According to DFT (r2SCAN), Y<sub>4</sub>CNO<sub>2</sub> (#139) (on the lattice of Sc4CNO2) has a ρ<sub>ab</sub> (phonon-limited, 300 K) of 11.58 micro-ohm cm, an e-ph resistivity at 300 K (I ∥ c) of 13.64 micro-ohm cm, an electron-phonon mass enhancement parameter λ of 0.291 and an electron mean free path (EMFP) at 300 K of 16.16 nm.
According to r2SCAN+D3(BJ), ThOHCl (#166) has a volume of 17 Å^3/atom.
At the DFT (r2SCAN) level, NaTaN<sub>2</sub> (#122) shows a volume of 16 Å^3/atom.
At the DFT (LDA) level, ZnYPd<sub>2</sub> (#123) shows a D(E) averaged from about 0.2 eV below to about 0.2 eV above E<sub>F</sub> of 0.399 states/eV per atom and a Fermi-surface average of v<sub>F</sub> of 5.984 10⁵ m/s.
At the DFT-PBEsol level, BaSrGe (#216) shows a bulk modulus of 25 GPa.
According to DFT-PBEsol, Cu<sub>2</sub>CdGeSeTe<sub>3</sub> (#8) (-0.75% biaxial strain in the (001) plane) has a volume of 26 Å^3/atom.
According to DFT-PBEsol, Sr<sub>4</sub>MgAsP<sub>7</sub> (#8) has a formation energy of -0.8 eV/atom.
At the DFT-PBEsol level, Cs<sub>3</sub>NaS (#221) (on the lattice of Cs3NaSe) shows a theoretical min. direct gap of 0.594 eV.
At the HSE06+D3(BJ) level, AlSeCl<sub>7</sub> (#1) (at 8 GPa) shows a theoretical min. direct gap of 4.124 eV.
At the hybrid DFT (HSE06) level, Lu<sub>2</sub>Tl<sub>2</sub>SSe<sub>3</sub> (#156) shows a theoretical electronic band gap of 1.5 eV.
According to MVS, PbGeSeTe (#160) has a conduction-band effective mass of 0.17 m_0.
At the DFT-PBEsol level, Sc<sub>3</sub>In<sub>2</sub>GaN<sub>6</sub> (#156) shows an elastic stiffness coefficient c<sub>13</sub> of 111.6 GPa, an elastic stiffness coefficient c<sub>33</sub> of 165.9 GPa, an elastic stiffness coefficient c<sub>44</sub> of 50.30 GPa, a Poisson's ratio ν<sub>H</sub> in the Hill approximation of 0.347, a polycrystalline longitudinal elastic wave velocity v<sub>l</sub> of 6.415 km s⁻¹ and a transverse acoustic velocity v<sub>T</sub> in polycrystalline form of 3.102 km s⁻¹.
At the r2SCAN-L level, CrMnCoSi (F-43m) (remark: doubtful) shows a volume of 11 Å^3/atom.
According to rigid-ion Morse (force field), CuAlSn2O6 (R3) has an elastic stiffness coefficient c<sub>44</sub> of 52.48 GPa, a Poisson's ratio ν<sub>H</sub> in the Hill approximation of 0.318, a polycrystalline longitudinal elastic wave velocity v<sub>l</sub> of 6.112 km s⁻¹, a transverse acoustic velocity v<sub>T</sub> in polycrystalline form of 3.158 km s⁻¹ and a Debye temperature Θ<sub>D</sub> from the average sound velocity of 482.9 K.
Measurements on MnSe (Fm-3m) find a density of 5.59 g/cm³. At the DFT-PBEsol level, MnSe (#36) shows an a-axis length of 4.054 Å, a unit-cell parameter b of 6.830 Å, a cell length c of 6.666 Å, a calculated density of 4.818 g/cm³ and an average nearest-neighbor distance ⟨d<sub>NN</sub>⟩ of 2.457 Å.
At the DFT (r2SCAN) level, V2Ir3Ga (P4/mmm) shows a calculated density of 15.09 g/cm³, an average nearest-neighbor distance ⟨d<sub>NN</sub>⟩ of 2.635 Å, an a-axis length of 2.789 Å, a cell length c of 10.58 Å and a mean bond length between the Ga site and its 12 nearest neighbours of 2.693 Å.
At the DFT (r2SCAN) level, Au<sub>2</sub>CdGeTe<sub>4</sub> (#121) shows a D(E) averaged from about 0.2 eV below to about 0.2 eV above E<sub>F</sub> of 0.071 states/eV per atom.
According to DFT (LDA), Na<sub>2</sub>HgCl<sub>4</sub> (#65) has a theoretical electronic band gap of 2.3 eV.
According to HSE06+D3(BJ), TiRe<sub>3</sub>S<sub>5</sub>Te<sub>3</sub> (#156) has a volume of 19 Å^3/atom.
At the hybrid DFT (HSE06) level, NbPtAl<sub>2</sub> (#123) (+1.5% uniaxial strain along [001], other dimensions held) shows a lowest optical-branch frequency at the BZ center (negative for an imaginary mode) of 88.53 cm-1.
Experiment gives CaC2 (phase not stated) a refractive index of 1.75 (at 589 nm, tetragonal form). At the HSE06+BSE level, monoclinic CaC<sub>2</sub>-II shows a binding energy of the lowest Q = 0 exciton of 0.692 eV and a refractive index at 589 nm including excitonic effects of 2.090.
At the optB88-vdW level, NiFe2ZnN (P4/mmm) shows a D(E) averaged from about 0.2 eV below to about 0.2 eV above E<sub>F</sub> of 0.767 states/eV per atom, a spin polarisation of the electronic states near the Fermi level of -23.31 % and a largest single-site spin moment (m<sub>max</sub>) of 1.930 μ_B.
When RbBe2BO3F2 (R32) is measured, the volume is 12.53 Å³/atom (293 K, diffraction). At the M06-SX level, RbBe2BO3F2 (R32) shows a volume of 12 Å^3/atom.
At the DFT-PBEsol level, BaAl<sub>2</sub>Cd<sub>2</sub> (#139) shows a volume of 25 Å^3/atom.